DFT results

## HfSnPtSe6 (space group P3m1, No. 156)
PBE+D3(BJ) results
volume: 23.3 Å³/atom

## delta2-molybdenum mononitride, (0001)-plane biaxial strain: +1%
PET-OMAD-S (machine-learned potential) results
energy relative to the unstrained cell: 3.476 meV/atom
mean in-plane stress, positive in tension: 5.636 GPa

## vacancy-ordered double perovskite cesium chlorostannate (space group Fm-3m, No. 225)
LDA results
calculated smallest direct gap: 2.453 eV
experimental value: optical gap 4.39 eV (powder, UV-vis absorption edge)

## InBN2 (space group R3m, No. 160)
rev-vdW-DF2 results
formation energy: 0.05 eV/atom

## ordered ScVGe0.5Si0.5 (space group P4mm, No. 99)
PET-OMat-S (machine-learned potential) results
volume: 16.9 Å³/atom

## ordered W0.375Mo0.625N (space group Cm, No. 8)
PBEsol results
lattice constant a: 9.852 Å
lattice constant b: 5.675 Å
lattice constant c: 5.668 Å
density: 11.98 g/cm³
mean distance to the nearest neighbour: 2.141 Å
β of the conventional cell: 90.03 °

## In3GaAl2As6 (space group P3m1, No. 156)
PET-OMAD-S (machine-learned potential) results
shear modulus (Hill average): 28.83 GPa
Young's modulus (Hill average): 74.41 GPa
elastic constant C11: 103.1 GPa
elastic constant C12: 40.04 GPa
elastic constant C13: 33.18 GPa
elastic constant C33: 113.4 GPa

## SiO2 (space group Ama2), +2% biaxial strain in the (100) plane, other dimensions held
GLLB-SC results
remark: doubtful
hole mass (harmonic mean over directions): 4.928 m_e